DFT-PBEsol predicts that CdZnSSe [#160] has a theoretical density of 5.087 g/cm^3, a mean NN distance of 2.400 angstrom, an a of 4.052 angstrom, a c lattice constant of 19.90 angstrom and an average distance from the Cd site to its 4 nearest neighbors of 2.539 angstrom.
vdW-DF-cx predicts that Ca₂PbCl₆ [#162] (+0.75% biaxial strain in the (0001) plane) has a cell volume per atom of 29 Å3/atom.
hybrid DFT (HSE06) predicts that Co2Pt2NiAl5 [Amm2] has a computed energy gap of 0.0 eV.
hybrid DFT (HSE06) predicts that Cs3Rb3Bi2 [P3m1] has a computed energy gap of 0.3 eV.
MACE-MPA-0 (machine-learned potential) predicts that CoPt₇Si₂ [#139] has a cell volume per atom of 15 Å3/atom.
hybrid DFT (HSE06) predicts that Ca₂TeF₂ [#164] has a theoretical density of 3.873 g/cm^3, a mean NN distance of 2.441 angstrom, an a of 4.175 angstrom, a c lattice constant of 6.979 angstrom and an average distance from the Te site to its 6 nearest neighbors of 3.110 angstrom.
In experiments on PdZn (P4/mmm), the volume is 14.06 Å³/atom (diffraction). hybrid DFT (HSE06) gives PdZn [#59] a cell volume per atom of 15 Å3/atom.
DFT (r2SCAN) gives Nb₄LiAlC₂ [#187] (on the lattice of Nb4ZnAlC2) a computed energy gap of 0.0 eV.
Experimentally, unstrained SnS (herzenbergite, Pnma) has a density of 5.22 g/cm³. hybrid DFT (HSE06) gives beta-SnS [Cmcm] (+2% biaxial strain in the (001) plane) an a of 4.162 angstrom, a b-axis lattice constant of 11.98 angstrom, a c lattice constant of 4.044 angstrom, a theoretical density of 4.966 g/cm^3, a mean NN distance of 2.557 angstrom and a minimum first-shell distance around Sn of 2.557 angstrom.
HISS gives PuIn₂ [#191] (remark: not the ground state) a computed energy gap of 0.0 eV.
hybrid DFT (HSE06) gives NaAs₃O₄I₂ [#38] (at 4 GPa) a computed minimum direct band gap of 1.983 eV and an orientationally averaged effective hole mass (harmonic average) of 0.487 mₑ.
PET-OMat-S (machine-learned potential) gives Lu3Fe2Co6Ni [R-3m] (remark: without LO-TO splitting) a highest phonon wavenumber at q = 0 (without LO–TO splitting) of 294 cm-1.
MS-B86bl predicts that NpSi [#11] has a magnetization M of 0.0 μ_B/atom.
MACE-MPA-0 (machine-learned potential) gives YSc₂GaC [#123] a bulk modulus K of 93 GPa.
DFT (r2SCAN) gives Mg₂Cd₅STe₆ [#8] (+2% uniaxial strain along [010]) a cell volume per atom of 33 Å3/atom.
HSE06+D3 predicts that face-centered cubic argon has a cell volume per atom of 44 Å3/atom.
PBEsol+D3(BJ) predicts that EuFCl [#129] has a largest atomic spin magnetic moment of 6.992 μ_B.
TASK predicts that AlB4N5 [I-4m2] (-0.5% biaxial strain in the (100) plane) has a CBM effective mass of 0.46 mₑ.
TASK predicts that YAlB₂O₆ [#148] has a CBM effective mass of 1.54 mₑ.
DFT-PBEsol gives Mg₄Nb₂O₉ [#150] (P321 order with 8% unlike pairs) a computed energy gap of 2.2 eV.
DFT (LDA) gives ordered K₀.₅Na₂.₅As [#71] a cell volume per atom of 29 Å3/atom.
hybrid DFT (HSE06) predicts that CaReF6 [R-3] (-2.4% uniaxial strain along [0001], other dimensions held) has a computed energy gap of 4.1 eV.
mBEEF gives Ca₈Pd₅AuZn₂ [#42] (Fmm2 order with 50% unlike pairs) (remark: doubtful: it includes the strain energy of another functional's geometry) a formation enthalpy of -0.6 eV per atom.
DFT-PBEsol gives Sc₂FeCo₃ [#166] (+0.8% biaxial strain in the (0001) plane) (remark: doubtful) a magnetization M of 0.6 μ_B/atom.